1. CsGdHgSe3 (space group Cmcm): LAK E_form -1.31 eV per atom
2. alpha-quartz GeO2: optB86b-vdW E_form -1.71 eV per atom [lab value: formation enthalpy = -550 kJ/mol (298 K, thermochemical tables)]
3. spinel CoCr2O4 (space group Fd-3m): HSE06+D3 (remark: D3 may have made this false) E_form -2.21 eV per atom [lab value: formation enthalpy = -1430 kJ/mol (298 K, thermochemical tables)]
4. InAlP2 (space group I-42d): revTPSS E_form -0.38 eV per atom